1. GaSe (Fm-3m): PBE+D3(BJ) (remark: doubtful) total-energy difference E − E_R3m 134.0 meV/atom
2. Sc2YN3 (P-3m1, #164): PET-OMat-S (machine-learned potential) (remark: without LO-TO splitting) maximum zone-center phonon frequency (no LO-TO splitting) 609 cm⁻¹
3. Au3InBi4 (P-3m1, #164), same cell size and shape as Au3InSn4: DFT-PBEsol electronic DOS in a window of about ±0.4 eV centered on the Fermi energy 0.400 states/eV per atom
4. MnFeNi2 (C2/m, #12): DFT-PBEsol (remark: not the ground state) electronic DOS in a window of about ±0.2 eV centered on the Fermi energy 1.547 states/eV per atom, average electron speed at the Fermi level 2.154 10⁵ m/s, spin polarisation near the Fermi level 8.77 %, largest atomic spin magnetic moment 2.146 Bohr magnetons
5. AlInGa2O6 (P-3m1, #164): DFT-PBE hole conductivity effective mass (directional harmonic mean) 1.614 m0
6. Ba2ZrTiO6 (Pmm2, #25): DFT-PBE volume 14.3 Å^3/atom
7. Zn5S3Te2 (C2, #5), uniaxially strained by +3% along [010]: PET-OMat-S (machine-learned potential) E_strain 3.263 meV/atom, axial stress under uniaxial loading (tensile positive) 1.512 GPa
8. GaAlP2 (P3m1, #156): MS2 hole conductivity effective mass (directional harmonic mean) 0.346 m0
9. ScGaN2 (P-6m2, #187): DFT-PBEsol volume 12.1 Å^3/atom
10. LaIn2BO6 (R32), on the lattice of LaGa2BO6: DFT-PBE (remark: doubtful) hole conductivity effective mass (directional harmonic mean) 1.410 m0
11. CoNi3Si4 (R3, #146), +6.75% shear deformation between [0001] and [11-20]: DFT (LDA) electronic DOS in a window of about ±0.2 eV centered on the Fermi energy 0.284 states/eV per atom, E_strain 12.42 meV/atom, shear stress σ_s 5.312 GPa
12. rocksalt VC (Fm-3m, #225): DFT-PBEsol calculated density 5.982 g cm⁻³, avg. NN distance r_NN 2.060 Å, cell parameter a 4.119 Å, average nearest-neighbor distance at the 6-coordinate V site 2.060 Å [experiment: density = 5.8 g/cm³ (NaCl type, X-ray density), a = 4.18 Å (NaCl type)]
13. TiV2NbO8 (C2/m, #12), biaxially strained by +1% in the (010) plane: DFT-PBE cell parameter a 9.435 Å, lattice constant b 5.883 Å, lattice parameter c 4.719 Å, calculated density 4.699 g cm⁻³, avg. NN distance r_NN 1.961 Å, shortest V–neighbor distance in the first coordination shell 1.953 Å
14. GaSbI (P-3m1), on the lattice of GaBiI: PBE+D3(BJ) calculated band gap 0.00 eV
15. Cd5S3Se2 (R3m, #160), biaxially strained by +3% in the (0001) plane: revTPSS electron effective mass 0.10 m0
16. BP (P63/mmc), at 3 GPa: GFN1-xTB (tight binding) volume 14.4 Å^3/atom [experiment: BP (F-43m) at ambient pressure: volume = 11.77 Å³/atom (diffraction)]